When the (001) surface of SrY2Ni4Ga2 (C2/m) (7.8 Å film) is calculated with DFT (r2SCAN) (remark: doubtful), the density of states within about 0.2 eV of the Fermi level is 0.641 states/eV per atom.
We ran HSE03 on the (100) surface plane of MnBaP (P4/nmm) (7.5-Å-thick slab) and found that its density of states within about 0.2 eV of the Fermi level is 0.477 states/eV per atom, its spin polarisation near the Fermi level is -38.93 % and its largest spin moment on one atom is 3.286 μB.
We ran HISS on the (010) surface plane of Ni₂CoVSi₅ (Imm2) (7.6-Å-thick slab) and found that its density of states within about 0.2 eV of the Fermi level is 0.262 states/eV per atom.
When a (101̄0)-oriented film of SnCo₃Nb₂ (about 9 Å thick, orientation given in the ordered crystal's axes, with platinum in place of the outermost cobalt) is calculated with DFT (PBEsol), the density of states within about 0.2 eV of the Fermi level is 1.300 states/eV per atom.
When the (010) surface of SrAu2Sn2 (P21/m) (4.6 Å film) is calculated with DFT (r2SCAN), the density of states within about 0.2 eV of the Fermi level is 0.456 states/eV per atom.
We ran DFT (r2SCAN) on PtNi (P3m1) and found that its density of states within about 0.2 eV of the Fermi level is 0.849 states/eV per atom, its spin polarisation near the Fermi level is -56.92 % and its largest spin moment on one atom is 1.089 μB. As measured, Ni0.5Pt0.5 (alloy, Fm-3m) has an ordered moment of 0.28 μB (for Ni, magnetic diffuse neutron scattering).
We ran DFT (r2SCAN) on the (100) surface plane of AlCuPd₂ (I4/mmm) (10.0-Å-thick slab) and found that its density of states within about 0.2 eV of the Fermi level is 0.355 states/eV per atom.
When the (001) surface plane of CuV₄Te₈ (F4̄3m) (10.7-Å-thick slab) is calculated with DFT (r2SCAN), the density of states within about 0.2 eV of the Fermi level is 0.497 states/eV per atom, the spin polarisation near the Fermi level is 21.11 % and the largest spin moment on one atom is 1.947 μB.
We ran DFT (r2SCAN) on the (101̄0) surface plane of MoFe₂ (P6₃/mmc) (12.0-Å-thick slab) (remark: doubtful) and found that its density of states within about 0.2 eV of the Fermi level is 0.856 states/eV per atom, its spin polarisation near the Fermi level is -9.11 % and its largest spin moment on one atom is 3.251 μB.
We ran optB88-vdW on the (101̄0) surface plane of Al₂Ir₃Mn (P3̄m1) (3.7-Å-thick slab) and found that its density of states within about 0.2 eV of the Fermi level is 0.954 states/eV per atom, its spin polarisation near the Fermi level is 29.76 % and its largest spin moment on one atom is 3.311 μB.
When a freestanding sheet of LaGeI (P3̄m1) (1 layer thick) is calculated with r2SCAN+D3(BJ) (remark: doubtful), the density of states within about 0.2 eV of the Fermi level is 0.298 states/eV per atom.
When the (11-20) surface of BaPtZn (P-6m2) (4.4 Å film) is calculated with HISS (remark: doubtful), the density of states within about 0.2 eV of the Fermi level is 0.339 states/eV per atom.